| crystal | symmetry | system | method | remark | result | expt. |
|---|---|---|---|---|---|---|
| Sn2PtS3Se3 | Cm, No. 8 | (001) in-plane biaxial strain of +0.8% | optB88-vdW | - | E(ε) − E(0) 1.199 meV/atom; average in-plane stress (tensile positive) 1.005 GPa | - |
| AlP2N3 | C2/m, No. 12 | - | vdW-DF-C09 | doubtful | DOS within ~0.4 eV of E_F 0.163 states/eV per atom | - |
| Ni2CuSn | Amm2 | at 6 GPa | DFT (PBE) | - | distance from Cu to its farthest first-shell neighbor 2.822 angstrom; volumetric strain -3.670 % | - |
| CoCuAl | Pm, No. 6 | - | PBE+D2 | doubtful: it includes the strain energy of another functional's geometry | formation energy from the elements -0.09 eV/atom | - |
| zinc germanium nitride | R3m, No. 160 | - | DFT (PBE) | without LO-TO splitting | highest Γ-point phonon frequency 743 cm-1 | ZnGeN2 (Pna21): highest zone-centre phonon 785.9 cm⁻¹ (single crystal, polarized micro-Raman) |
| selenium | P3121, No. 152 | uniaxial strain ε = +1% along [0001] | optB88-vdW | - | cell volume per atom 26.9 Å³/atom | unstrained Se (P3221): volume 27.10 Å³/atom (diffraction) |
| AgCuCoSn | F-43m, No. 216 | - | r2SCAN meta-GGA | - | net magnetic moment μ 0.41 Bohr magnetons per atom | - |
| Sc3AlO6 | R3, No. 146 | - | DFT (PBEsol) | doubtful | effective mass of electrons 2.54 m_0 | - |
| ZrTi2VS8 | P2/m, No. 10 | - | SevenNet-0 (machine-learned potential) | - | formation energy from the elements -1.10 eV/atom | - |
| Al2AsN | Cm, No. 8 | (010) in-plane biaxial strain of -0.5% | r2SCAN meta-GGA | - | cell volume per atom 15.5 Å³/atom | - |
| ordered Si0.5Sn0.5 | P3m1, No. 156 | (0001) in-plane biaxial strain of +3% | revPBE | - | DOS within ~0.2 eV of E_F 0.126 states/eV per atom | - |
| ordered Hf0.25Zr0.75Se2 | I-42m, No. 121 | - | optB86b-vdW | - | theoretical electronic band gap 0.51 eV | - |
| α-alumina | - | under 10 GPa pressure | PET-MAD-S 1.6 (machine-learned potential) | without LO-TO splitting | highest Γ-point phonon frequency 785 cm-1 | Al2O3 (corundum, R-3c) at ambient pressure: highest zone-centre phonon 751 cm⁻¹ (ceramic, Raman backscattering) |
| Sn2S3Se | P21/m | -2.25% biaxial strain in the (001) plane | PBE+D3(BJ) | - | cell volume per atom 22.7 Å³/atom | - |
| TiNbN2 | P4/mmm, No. 123 | - | RPBE | - | cell volume per atom 10.5 Å³/atom | - |
| Zn3S2Se | P3m1, No. 156 | - | PW91 | - | theoretical electronic band gap 1.31 eV | - |